{"formula": "TiSiO4", "sg": "I41/a", "case": "at the lattice parameters of ZrSiO4", "observed": "Ti0.5Si0.5O2 (alloy): static permittivity 23 (sol-gel film calcined at 600 C, 0.5 kHz to 13 MHz, approximate)", "xc": "DFT-PBEsol", "static dielectric constant": 34.0}
{"formula": "Cd3ZnS4", "sg": "I-42m", "xc": "DFT-r2SCAN", "static dielectric constant": 9.1}
{"formula": "WMoSrBaO8", "sg": "I-4m2", "xc": "DFT-PBEsol", "static dielectric constant": 7.5}
{"formula": "SrPtWO6", "sg": "P312", "xc": "DFT-r2SCAN", "static dielectric constant": 13.7}
{"formula": "Pb2Lu2O7", "sg": "Fd-3m", "xc": "DFT-r2SCAN", "static dielectric constant": 22.1}
{"formula": "SnO2", "sg": "Pmn21", "observed": "SnO2 (cassiterite, P42/mnm): static permittivity 13 (natural mineral grains)", "xc": "DFT-r2SCAN", "remark": "doubtful: this method may have relaxed the cell to another structure than the given one", "static dielectric constant": 40.0}
{"formula": "CsVOBrCl3", "sg": "P1", "case": "-2% biaxial strain in the (100) plane", "xc": "DFT-PBEsol", "remark": "doubtful", "static dielectric constant": 7.9}
{"formula": "ScCsTe2", "sg": "P63/mmc", "xc": "r2SCAN+D3(BJ)", "static dielectric constant": 13.5}
{"formula": "Al2AgLiSe4", "sg": "I-4", "xc": "DFT-PBEsol", "static dielectric constant": 8.4}
{"formula": "wolframite-type TaGaO4", "case": "+1% uniaxial strain parallel to [100]", "xc": "DFT-r2SCAN", "static dielectric constant": 21.3}
{"formula": "Pd2SrRaO6", "sg": "P3m1", "xc": "r2SCAN+D3(BJ)", "static dielectric constant": 15.3}
{"formula": "SnHfO4", "sg": "Pmn21", "xc": "DFT-PBEsol", "static dielectric constant": 23.1}
{"formula": "sphalerite (ZnS)", "case": "+2% uniaxial strain parallel to [001]", "observed": "unstrained ZnS (F-43m): static permittivity 8.9 (300 K, oscillator fit to infrared reflectivity)", "xc": "DFT-PBEsol", "static dielectric constant": 9.0}
{"formula": "BiAg2NaBr3Cl3", "sg": "P1", "xc": "DFT-r2SCAN", "static dielectric constant": 12.1}
{"formula": "GaAl3Se6", "sg": "Cm", "xc": "DFT-PBEsol", "static dielectric constant": 8.0}
{"formula": "VNaK2O8", "sg": "I-42m", "xc": "r2SCAN+D3(BJ)", "static dielectric constant": 12.2}
{"formula": "Zn3Mg2S2Te3", "sg": "Imm2", "xc": "DFT-PBEsol", "remark": "doubtful", "static dielectric constant": 10.0}
{"formula": "CaK2Cl4", "sg": "C2/m", "case": "+2% biaxial (010) strain at constant perpendicular cell length", "xc": "DFT-PBEsol", "static dielectric constant": 6.9}
{"formula": "AuKRbSb", "sg": "P21/m", "case": "at the lattice parameters of RbKAuAs", "xc": "DFT-PBEsol", "remark": "doubtful", "static dielectric constant": 11.9}
{"formula": "AlAgS2", "sg": "P-4m2", "case": "pressurized to 0.5 GPa", "xc": "r2SCAN+D3(BJ)-ATM", "static dielectric constant": 7.5}
{"formula": "InPO4", "sg": "Cmcm", "case": "at the lattice parameters of BiPO4", "xc": "r2SCAN+D3(BJ)", "static dielectric constant": 28.9}
{"formula": "Zn3Be2STe4", "sg": "R3m", "xc": "DFT-r2SCAN", "static dielectric constant": 14.5}
{"formula": "Cu2SiS3", "sg": "Cmc21", "case": "(010) plane strained biaxially by +0.75%", "xc": "DFT-PBEsol", "static dielectric constant": 10.9}
{"formula": "ZnCu2SiS4", "sg": "Pc", "case": "(001) plane strained biaxially by +0.75%", "xc": "DFT-PBEsol", "static dielectric constant": 9.7}
{"formula": "ScTlF6", "sg": "R-3", "case": "+3.6% uniaxial strain parallel to [0001]", "xc": "DFT-PBEsol", "static dielectric constant": 8.5}
{"formula": "Mg5SSe4", "sg": "Immm", "xc": "DFT-PBEsol", "static dielectric constant": 17.3}
{"formula": "Ga2Cs2BrCl5", "sg": "P1", "case": "(001) plane strained biaxially by +1%", "xc": "DFT-PBEsol", "static dielectric constant": 6.4}
{"formula": "PtZn2O4", "sg": "Cmmm", "xc": "DFT-r2SCAN", "static dielectric constant": 14.0}
{"formula": "Cd2MgTe3", "sg": "Cmc21", "case": "-0.75% uniaxial strain parallel to [001]", "xc": "DFT-PBEsol", "remark": "doubtful", "static dielectric constant": 9.9}
{"formula": "Zn2BeS3", "sg": "Imm2", "case": "pressurized to 6 GPa", "xc": "r2SCAN+D3(BJ)-ATM", "static dielectric constant": 7.6}
{"formula": "CdCN2", "sg": "R-3m", "case": "(0001) plane strained biaxially by +1%", "xc": "r2SCAN+D3(BJ)-ATM", "static dielectric constant": 11.0}
{"formula": "CdZn3SeTe3", "sg": "Pmm2", "case": "on the lattice of MgZn3SeTe3", "xc": "DFT-r2SCAN", "static dielectric constant": 10.3}